First-principles data

Q: What does DFT (PBEsol) give for RbAgRuCl6 (P312, no. 149) (lattice fixed to that of KAgRuCl6)?
A: The max. atomic spin moment ms is 1.185 Bohr magnetons.

Q: What does rMS-RPBEl give for MoZrTi2O8 (P422, no. 89) (P = 4.5 GPa)?
A: The max. atomic spin moment ms is 1.644 Bohr magnetons.

Task: estimate the HSE06 hybrid DFT result for Mo3MnSe8 (R-3m, no. 166) (remark: doubtful).
Answer: max. atomic spin moment ms 3.879 Bohr magnetons

Q: What does MS1 give for Ba2MnB2O6 (C2/m, no. 12) (alternating spin-up and spin-down (010) planes)?
A: The max. atomic spin moment ms is 4.572 Bohr magnetons and the ΔE vs. FM start is -8.38 meV per Mn atom.

Q: What does DFT (PBEsol) give for MgV2O5 (Cmcm, no. 63) (remark: doubtful: the result may have an error that comes from the set-up or the analysis)?
A: The max. atomic spin moment ms is 0.673 Bohr magnetons.

Q: What does HSE06 hybrid DFT give for Ca2MnMoO6 (I4/m, no. 87) (remark: doubtful)?
A: The max. atomic spin moment ms is 2.717 Bohr magnetons.

Task: estimate the DFT (PBEsol) result for zircon-type GdVO4 (-2.4% uniaxial deformation along [001]).
Answer: max. atomic spin moment ms 6.783 Bohr magnetons, strain-induced change in total energy 6.961 meV/atom and uniaxial stress (tension positive) -6.797 GPa

Task: estimate the DFT-LDA result for MnB (Cmcm, no. 63) (-0.8% (010) biaxial strain) (remark: doubtful: the pseudopotential, basis or grid may have caused an error).
Answer: max. atomic spin moment ms 1.843 Bohr magnetons

Q: What does DFT (PBEsol) give for MnGaNO (Pca21, no. 29) (lattice fixed to that of ZnGaNO)?
A: The max. atomic spin moment ms is 4.310 Bohr magnetons and the median optical transition energy is 5.684 eV.

Q: What does PBE0 give for layered LiCrO2 (R-3m) (spins alternating (10-11) planes)?
A: The max. atomic spin moment ms is 2.841 Bohr magnetons.
Measurements on LiCrO2 (R-3m) find an ordered moment of 2.68 μB (for Cr, neutron diffraction).

Q: What does DFT (PBEsol) give for MgMn3Se2Te2 (P3m1)?
A: The max. atomic spin moment ms is 4.355 Bohr magnetons.

Task: estimate the r2SCAN meta-GGA result for HfZrMoTiO8 (P222, no. 16).
Answer: max. atomic spin moment ms 1.194 Bohr magnetons

Q: What does r2SCAN meta-GGA give for Li2MnSnSe4 (I-4, no. 82) (+3% biaxial strain in (110), no Poisson relaxation)?
A: The max. atomic spin moment ms is 4.397 Bohr magnetons, the strain-induced change in total energy is 10.93 meV/atom and the avg. in-plane stress (+ = tension) is 2.184 GPa.

Q: What does r2SCAN meta-GGA give for CoPt2Pd5 (I4/mmm, no. 139) (alternating spin-up and spin-down (110) planes)?
A: The max. atomic spin moment ms is 2.393 Bohr magnetons.

Task: estimate the DFT (PBEsol) result for Sr2CoPd3Al4 (P-4m2, no. 115) (remark: doubtful).
Answer: max. atomic spin moment ms 0.000 Bohr magnetons

Q: What does HSE06 hybrid DFT give for PbMoF6 (P312, no. 149) (under uniaxial strain of +3% in the [0001] direction, other dimensions fixed)?
A: The max. atomic spin moment ms is 1.732 Bohr magnetons, the strain-induced change in total energy is 2.429 meV/atom and the uniaxial stress (tension positive) is 2.030 GPa.

Task: estimate the SCAN0 result for BaSrLuFeO6 (F-43m, no. 216).
Answer: max. atomic spin moment ms 2.957 Bohr magnetons

Q: What does rVV10 give for VCoSb (F-43m) (spins up-up-down-down)?
A: The max. atomic spin moment ms is 1.023 Bohr magnetons and the E − E(FM start) is 40.22 meV per V atom.

Q: What does HSE06 hybrid DFT give for Sc2MnTeO8 (Cmmm, no. 65) (alternating spin-up and spin-down (010) planes)?
A: The max. atomic spin moment ms is 3.009 Bohr magnetons and the median optical transition energy is 7.917 eV.

Q: What does HSE06 hybrid DFT give for V2OH2F2 (C2/c, no. 15) (+3.6% shear, axes [010] and [001])?
A: The max. atomic spin moment ms is 1.568 Bohr magnetons, the strain-induced change in total energy is 3.171 meV/atom and the shear stress τ is 2.562 GPa.

Q: What does OFR2 give for Rb2MoOCl5 (I4mm) (+2% biaxial strain in the (110) plane, other dimensions held)?
A: The max. atomic spin moment ms is 0.833 Bohr magnetons.

Q: What does r2SCANh give for CuFeCl3I (P1, no. 1) (remark: not the ground state)?
A: The max. atomic spin moment ms is 3.867 Bohr magnetons.

Q: What does DFT (PBEsol) give for A15 V3Ga (Pm-3n, no. 223) (remark: doubtful)?
A: The max. atomic spin moment ms is 0.053 Bohr magnetons.

Task: estimate the r2SCAN+SOC result for TiScBr6 (R-3).
Answer: max. atomic spin moment ms 0.920 Bohr magnetons and maximum absolute m_orb over all atomic sites 0.099 Bohr magnetons

Task: estimate the DFT (PBEsol) result for RaMnTeO6 (P312, no. 149) (P = 6 GPa).
Answer: max. atomic spin moment ms 2.650 Bohr magnetons

Task: estimate the MGGAC result for EuOBr (P4/nmm, no. 129) (+0.8% uniaxial deformation along [001]).
Answer: max. atomic spin moment ms 5.907 Bohr magnetons

Task: estimate the HSE06 hybrid DFT result for CoIn2SiO6 (R3, no. 146) (lattice fixed to that of CoIn2GeO6).
Answer: max. atomic spin moment ms 2.730 Bohr magnetons

Q: What does DFT (PBEsol) give for CrIr5 (Cmmm, no. 65) (spin spiral with a rotation angle of 120°)?
A: The max. atomic spin moment ms is 0.288 Bohr magnetons and the total energy with respect to the solution started from parallel spins is 52.71 meV per Cr atom.

Q: What does r2SCAN+SOC give for BaFeSeO6 (P312, no. 149) (lattice fixed to that of BaFeTeO6)?
A: The max. atomic spin moment ms is 1.871 Bohr magnetons and the maximum absolute m_orb over all atomic sites is 0.007 Bohr magnetons.

Q: What does MGGAC give for CsScMnI6 (P312)?
A: The max. atomic spin moment ms is 4.516 Bohr magnetons.

Q: What does HSE06+D3(BJ) give for VPtSe3Te (Cm, no. 8) (+1% (100) biaxial strain)?
A: The max. atomic spin moment ms is 1.390 Bohr magnetons.

Task: estimate the DFT-LDA result for MnS6F2 (C2/m, no. 12) (-3.6% (010) biaxial strain).
Answer: max. atomic spin moment ms 4.322 Bohr magnetons